Computed values

## rhombohedral LiCa2AgCl6 (R3), +1% biaxial strain in the (0001) plane
r2SCAN results
elastic strain energy: 0.631 meV atom⁻¹
avg. in-plane stress (+ = tension): 0.433 GPa

## cubic Np3Tl (Pm-3m)
HSE06 results
magnetic moment per atom: 3.60 Bohr magnetons per atom

## tetragonal ordered MgSn0.5Ge0.5P2 (I-4)
GW (G0W0@HSE06) results
calculated smallest direct gap: 2.538 eV

## trigonal GaAl2Sb3 (P3m1)
GLLB-SC results
harmonic average of the effective mass of holes over crystal directions: 0.142 m_0

## tetragonal MgZrHg (P4/nmm)
HSE06 results
formation enthalpy: -0.20 eV/atom

## tetragonal Fe4Rh5Zn (P4/mmm)
r2SCAN results
magnetic moment per atom: 1.81 Bohr magnetons per atom

## Sn4ZnTe5 (R-3m)
OFR2 results
remark: doubtful: it includes the strain energy of another functional's geometry
formation enthalpy: -0.24 eV/atom

## trigonal MgPb3Sn2Se6 (P3m1), +1% uniaxial strain along [11-20]
HSE06 results
calculated smallest direct gap: 0.391 eV

## tetragonal Cs2NaLaBr2Cl4 (I4/mmm)
PET-OMAD-S+D3(BJ) (machine-learned potential) results
V/N: 32.4 Å³ per atom

## Cu3AuS2 (R32), +4.5% uniaxial strain along [0001]
r2SCAN results
harmonic average of the effective mass of holes over crystal directions: 1.859 m_0
elastic strain energy: 4.358 meV atom⁻¹
uniaxial stress (tension positive): 1.478 GPa

## tetragonal Ag2CuAl2 (I4/mmm)
PBEsol results
density of states within about 0.2 eV of the Fermi energy: 0.282 states/eV per atom

## Mg3GeO (Pm-3m)
r2SCAN results
mass per unit volume: 3.627 g/cm^3
mean distance to the closest neighbouring atom: 2.273 Å
lattice parameter a: 4.198 Å
average Mg-site bond length (2 nearest neighbors): 2.099 Å

## hexagonal PtNi3SiGe (P-6m2)
rSCAN results
V/N: 12.4 Å³ per atom

## rhombohedral ordered InSe0.5S0.5 (R3m)
r2SCAN+D3(BJ) results
remark: without LO-TO splitting
top zone-centre optical mode: 270 cm⁻¹

## cubic aluminum trifluoride
PET-OMAD-S (machine-learned potential) results
V/N: 11.8 Å³ per atom
experiment: AlF3 (R-3c): volume = 10.90 Å³/atom (diffraction)

## triclinic selenium monosulfide (SeS) (P1), at 1.5 GPa
rev-vdW-DF2 results
remark: doubtful: it relaxed to a cell whose proportions differ from the given one's by over 8%
harmonic average of the effective mass of holes over crystal directions: 0.340 m_0